UP2O7 (Pna21): calculated and measured properties

Volume. Calculations give 13.18 Å³/atom with r2SCAN+U. Experiment gives 13.00 Å³/atom (diffraction).